MgZn4O5 (I-4m2) (-1.5% uniaxial strain along [001]) was studied in PBEsol, where its calculated bandgap energy equals 1.04 eV. Experimentally, Mg0.2Zn0.8O (wurtzite, P63mc) has a band gap of 3.58 eV (film, 300 K, UV-Vis transmittance and reflectance).
Within LDA, HfZrNi2Si4 (Pm) (-3% (001) biaxial strain) is found to have a distance from Ni to its farthest first-shell neighbor of 2.589 Å and a perpendicular strain ε_⊥ along the (001) normal of 3.564 %.
Within PET-OMat-S (machine-learned potential), In5As2Sb3 (R3m) is found to have a Voigt–Reuss–Hill shear modulus of 18.53 GPa, a polycrystalline Young's modulus (Hill) of 48.13 GPa, a C11 of 68.82 GPa, a C12 of 28.47 GPa, a C13 of 21.40 GPa and a C33 of 78.51 GPa.
R8 silicon (R-3) (at 5 GPa) was studied in EDIP (force field), where its volume equals 17.6 Å3/atom. Experimentally, Si (Fd-3m) at ambient pressure has a volume of 20.02 Å³/atom (300 K, diffraction).
SrCd2As2 (P-3m1) (in the unit cell of SrCd2P2) was studied in SevenNet-l3i5 (machine-learned potential) (remark: without LO-TO splitting), where its maximum zone-center phonon frequency (no LO-TO splitting) equals 168 cm^-1.
Sc6InN7 (Immm) was studied in AM05, where its electron band mass equals 0.25 m_0.
Ge3Si (R3m) (-2.4% (11-20) biaxial strain) was studied in PBEsol (remark: without LO-TO splitting), where its maximum zone-center phonon frequency (no LO-TO splitting) equals 413 cm^-1.
Ge2CO2 (I-4m2) (-3% biaxial strain in the (001) plane) was studied in GW (G0W0 from PBEsol), where its calculated minimum direct band gap equals 3.096 eV.
Within PBEsol+D3(BJ), AgO (I41/a) (+1.5% biaxial strain in the (100) plane) (remark: doubtful: the gap is so narrow that the bands may be crossed or inverted) is found to have a calculated bandgap energy of 0.03 eV. As measured, unstrained AgO (P21/c) has a band gap of 1.1 eV (upper end of a quoted experimental range).
Within PW91, PbSiCSn (P3m1) is found to have a mean density of states in a window of roughly ±0.2 eV centred on E_F of 0.309 states/eV per atom and a Fermi-surface average of v_F of 7.817 10⁵ m/s.
Within LDA, GeWO5 (Pmma) (uniaxial strain ∥ [100]: +1%) is found to have an E(ε) − E(0) of 0.993 meV atom⁻¹ and an axial stress under uniaxial loading (tensile positive) of 2.971 GPa.
Within LDA, CuV2S4 (Fd-3m) is found to have a mean density of states in a window of roughly ±0.4 eV centred on E_F of 0.830 states/eV per atom, a near-E_F spin polarization of 63.04 % and a largest single-site spin moment (m_max) of 1.536 μB.
Mo2N (P-3m1) was studied in PBEsol, where its density ρ equals 9.573 g/cm^3, its average nearest-neighbor distance ⟨d_NN⟩ equals 2.126 Å, its unit-cell edge length a equals 2.844 Å, its unit cell dimension c equals 5.099 Å and its average of the 3 shortest interatomic distances from the Mo site equals 2.126 Å. In experiments on Mo2N (phase not stated), the density is 9.46 g/cm³.
BiVS4 (P-6m2) (spins ferromagnetic) was studied in LDA, where its magnetic moment equals 0.04 Bohr magnetons per atom.
HfTiZr2S8 (C222) (+3% (100) biaxial strain) was studied in PBE (remark: doubtful: the gap is so narrow that the bands may be inverted), where its electron band mass equals 0.23 m_0.
Within LDA, WAs (I41md) is found to have a mean density of states in a window of roughly ±0.2 eV centred on E_F of 0.621 states/eV per atom, a Fermi-surface average of v_F of 4.135 10⁵ m/s, a Voigt–Reuss–Hill shear modulus of 90.12 GPa, a polycrystalline Young's modulus (Hill) of 239.2 GPa, a C11 of 345.9 GPa and a C12 of 206.4 GPa.
K2WCl6 (potassium hexachlorotungstate(IV)) (Fm-3m) (+0.5% (001) biaxial strain) was studied in r2SCAN, where its volume equals 26.0 Å3/atom.
Pt3RuSiGe3 (Pm) was studied in PBEsol, where its density ρ equals 12.53 g/cm^3, its average nearest-neighbor distance ⟨d_NN⟩ equals 2.449 Å, its unit-cell edge length a equals 5.530 Å, its cell parameter along the b axis equals 3.625 Å, its unit cell dimension c equals 6.165 Å and its lattice angle β of the conventional cell equals 90.26 degrees.
Within PBE, NaCo5O3F5 (Cm) (remark: not the ground state) is found to have a min. O–1NN distance of 1.843 Å and a distance from O to its farthest first-shell neighbor of 2.054 Å.
TlAlSb2 (P-4m2) was studied in PBEsol (remark: without LO-TO splitting), where its maximum zone-center phonon frequency (no LO-TO splitting) equals 294 cm^-1.
Within PBEsol, Mg6SnO7 (R-3m) is found to have a formation enthalpy of -2.44 eV atom⁻¹.
NaTaN2 (R-3m) was studied in HSE06@PBE, where its calculated minimum direct band gap equals 3.167 eV.
rock-salt tin antimonide (uniaxial strain ∥ [001]: +1%) was studied in LDA, where its frequency of the lowest Γ-point optical mode (negative values denote imaginary frequencies) equals 63.47 cm^-1.
GaP (gallium phosphide) (R-3m) (+1% (11-20) biaxial strain) was studied in GW (G0W0 from PBE), where its calculated minimum direct band gap equals 1.836 eV. In experiments on unstrained GaP (F-43m), the smallest direct gap is 2.88 eV.
Within PET-MAD-S 1.6+D3(BJ) (machine-learned potential), S (sulfur) (P3221) (uniaxial strain ∥ [1-100]: -3%) is found to have a frequency of the lowest Γ-point optical mode (negative values denote imaginary frequencies) of 120.0 cm^-1.
GeSi3 (Pmc21) (+2.25% shear deformation between [001] and [100]) was studied in PET-MAD-S 1.6 (machine-learned potential), where its E(ε) − E(0) equals 1.290 meV atom⁻¹ and its shear stress component equals 0.936 GPa.
Within HSE06@PBE, senarmontite (antimony trioxide) is found to have a calculated minimum direct band gap of 4.213 eV. As measured, Sb2O3 (Pccn) has a band gap of 3.32 eV (powder, UV-Vis diffuse reflectance).
Within PBE, wurtzite SiGe (P63mc) is found to have a volume of 21.9 Å3/atom.
In2PAs (P-4m2) (at 1 GPa) was studied in TPSS, where its volume equals 27.3 Å3/atom.
La4N2O3 (P-6m2) (at 4.5 GPa) was studied in PBE, where its volume equals 17.7 Å3/atom.
PbCaHf2O6 (P4/mmm) was studied in MACE-MPA-0 (machine-learned potential) (remark: without LO-TO splitting), where its maximum zone-center phonon frequency (no LO-TO splitting) equals 812 cm^-1.
Rb8SnGeS8 (F-43m) was studied in PBEsol, where its unit-cell edge length a equals 13.24 Å, its density ρ equals 3.235 g/cm^3, its average nearest-neighbor distance ⟨d_NN⟩ equals 2.753 Å, its min. Sn–1NN distance equals 2.405 Å and its distance from Sn to its farthest first-shell neighbor equals 2.405 Å.